DFT results

AgLiPtSb [F-43m], on the lattice of PtPdAgSb; SevenNet-0 (machine-learned potential) (remark: without LO-TO splitting); highest-frequency Γ mode without LO–TO splitting 268 1/cm
PdPtAgAl [I4/mmm], on the lattice of PdPtAgGa; r²SCAN; wavenumber of the lowest-lying optical phonon at the Brillouin zone centre (negative if imaginary) 82.66 1/cm
TaNbNi [Ima2]; HISS; cell volume per atom 15.4 A^3/atom
NiTa₂ [Fmmm]; r²SCAN+rVV10; cell volume per atom 15.3 A^3/atom [experimental value: NiTa2 (I4/mcm): volume 15.69 Å³/atom (diffraction)]
HfY₃N₄ [Cmmm]; GGA-PBEsol; bulk elastic modulus 199 GPa
cubic diamond (carbon), -1% uniaxial strain along [110]; AM05; calculated band-gap energy 3.94 eV [experimental value: unstrained C (diamond, Fd-3m): band gap 5.4 eV (298 K)]
MgNa₂SbH [P4/mmm]; HSE (remark: doubtful: it includes the strain energy of another functional's geometry); E_f -0.34 eV/atom
Ta4Cr3 [P6/mmm], +3.6% uniaxial strain along [0001]; BEEF-vdW; cell volume per atom 15.9 A^3/atom
YInSc2B2N6 [Cm]; GGA-PBEsol (remark: without LO-TO splitting); highest-frequency Γ mode without LO–TO splitting 1360 1/cm
ordered Sn₀.₂₅Ge₀.₁₂₅Si₀.₆₂₅ [P3m1]; r²SCAN-L; electronic density of states near the Fermi level (within about 0.2 eV) 0.051 states/eV per atom
InCu₂Rh₃ [P4/mmm], on the lattice of Rh3Zn2In; LDA; electronic density of states near the Fermi level (within about 0.2 eV) 1.286 states/eV per atom; spin polarization around the Fermi energy -20.75 %; maximum atom-resolved spin moment 0.603 μ_B
InGa4As4P [Imm2]; r²SCAN (remark: without LO-TO splitting); highest-frequency Γ mode without LO–TO splitting 349 1/cm